formula; symmetry; system; functional; result; expt.
triclinic TaNbTe5Se3; P1; -; r2SCAN; "density of states within about 0.4 eV of the Fermi energy 0.292 states/eV per atom; ΔH_mix relative to TaNbTe8 (P422) and TaNbSe8 (P422) -2.121 meV atom⁻¹"; -
herzenbergite (SnS); -; (110) slab, 7.6-Å-thick slab; PBE; surface energy γ 0.28 J m-2; -
MgHgZn2S4; P3m1; -; revPBE; hole effective mass (harmonic mean over directions) 0.478 m0; -
tetragonal ZnAl2O4; I41/amd; zinc-site gallium (Ga_Zn), substitution level 1/4; PBEsol; "calculated largest energy gap near the Fermi level 3.389 eV; calculated energy separation between the highest filled and lowest empty states 0.000 eV"; -
trigonal CaAl2Si2; P-3m1; (11-20) slab, 4.1-Å-thick slab; PBE; electron affinity χ 3.40 eV; -
PdNiSi; P31m; -; r2SCAN; density of states within about 0.4 eV of the Fermi energy 0.240 states/eV per atom; -
zincblende ZnS; -; -; Stillinger-Weber (force field); volume 19.7 Å^3/atom; volume 19.09 Å³/atom (diffraction)
GeSb2S4; -; neutral Ge vacancy in a sheet, 28-atom cell; PBE0@PBE; "calculated largest energy gap near the Fermi level 1.430 eV; calculated energy separation between the highest filled and lowest empty states 1.430 eV"; -
hexagonal TaAsCl; P-6m2; chlorine-site tellurium (Te_Cl), substitution level 1/8; PBE+D3(BJ); density of states within about 0.4 eV of the Fermi energy 0.462 states/eV per atom; -
monoclinic Ga2Te3; Cc; (010) slab, 12.9-Å-thick slab; PBE+D3; calculated energy gap 0.60 eV; bulk Ga2Te3 (defect zincblende, F-43m): band gap 1.35 eV
triclinic SnSi5C3Ge3; P1; germanium-site arsenic (As_Ge) (site 1 of 3), substitution level 1/6; r2SCAN; density of states within about 0.4 eV of the Fermi energy 0.131 states/eV per atom; -
AuCdSn2; -; (10-10) film, about 12 Å thick (on the ordered crystal's own axes), with Ge for the outermost Sn; PBE; work function φ 4.25 eV; -
EuFe2As2; I4/mmm; -; r2SCAN; "density of states within about 0.2 eV of the Fermi energy 0.867 states/eV per atom; spin polarisation near the Fermi level -4.18 %; maximum local spin moment 6.730 μ_B"; ordered moment 6.8 μB (for Eu, in the orthorhombic phase that it takes on cooling)
TaWSe4; P-6m2; -; PBE; density of states within about 0.4 eV of the Fermi energy 0.365 states/eV per atom; -
CdHg4S5; R3m; (11-20) surface, 6.2 Å film; PBEsol; E_vac − E_VBM 5.58 eV; -
trigonal Bi2SbTe3; P3m1; neutral antimony-on-bismuth antisite defect (Sb_Bi) (site 4 of 4), cell size N_atoms = 36; HSE06@PBE; calculated energy separation between the highest filled and lowest empty states 0.109 eV; -
monoclinic Bi3SbS2Te4; Cm; (010) slab, 4.2-Å-thick slab; LDA; E_vac − E_VBM 4.92 eV; -
tetragonal CuIn2O4; I41/amd; indium-site zinc (Zn_In), substitution level 1/8; PBEsol; "lattice parameter along the a axis 6.255 Å; c-axis lattice parameter 8.826 Å; average of the 6 shortest interatomic distances from the doping site 2.119 Å; atomic volume change ΔΩ/Ω0 -2.448 %"; -
hexagonal HfNbN2; P-6m2; nitrogen-site oxygen (O_N), substitution level 1/18; PBEsol; substitutional energy -1.00 eV; -
rhombohedral NbSiC2; R3m; -; PBE; density of states within about 0.4 eV of the Fermi energy 0.403 states/eV per atom; -
rutile SnO2; P42/mnm; (001) slab, 8.1-Å-thick slab; rigid-ion Morse (force field); surface energy γ 2.57 J m-2; -
hexagonal W2CSi; P-6m2; -; r2SCAN; "density of states within about 0.2 eV of the Fermi energy 0.290 states/eV per atom; mean Fermi velocity ⟨vF⟩ 5.147 10⁵ m/s; Voigt–Reuss–Hill shear modulus 180.6 GPa; Hill-averaged Young's modulus 450.8 GPa; C11 462.2 GPa; C12 179.9 GPa"; -
tetragonal Pt3Al; P4/mbm; -; revTPSS; density of states within about 0.4 eV of the Fermi energy 0.537 states/eV per atom; -
rhombohedral TlNaF2; R-3m; -; PBEsol; "lattice parameter along the a axis 3.493 Å; c-axis lattice parameter 18.46 Å; crystal density 6.779 g/cc; average nearest-neighbor distance 2.458 Å; closest atom–atom distance 2.368 Å"; -